W2Nb2VCr3C6 (Pm, #6) by HSE06 -> average volume per atom 10.2 Å^3/atom
intermetallic Sc2Pd2Pb (P4/mbm, #127) by r2SCAN -> average volume per atom 19.6 Å^3/atom
Ti3Co4Al (Fmmm) by PBEsol -> average volume per atom 12.4 Å^3/atom
HfZrNi2GaSb (Fdd2) by PBEsol -> average volume per atom 17.5 Å^3/atom
Fe3CuSb4Te4 (Pm, #6) by PBEsol (remark: not the ground state) -> average volume per atom 27.4 Å^3/atom
InAl3As3Sb (Cm, #8) by r2SCAN -> average volume per atom 25.8 Å^3/atom
CsRbPtC2 (P3m1) by r2SCAN -> average volume per atom 27.9 Å^3/atom
Nb2WGe6 (C222) by mBEEF -> average volume per atom 15.4 Å^3/atom
SrTa2O6 (P-31m) by LDA -> average volume per atom 13.8 Å^3/atom; vs measured: SrTa2O6 (Pnma): volume = 13.12 Å³/atom (diffraction)
intermetallic Cs3Rb2AuBi2 (R-3m, #166) by BEEF-vdW -> average volume per atom 49.6 Å^3/atom
intermetallic Fe2Co2Ni (R3m, #160) by EAM (force field) -> average volume per atom 11.2 Å^3/atom
Rb2AgCl7 (rubidium silver chloride) (C2/m, #12) by r2SCAN -> average volume per atom 30.4 Å^3/atom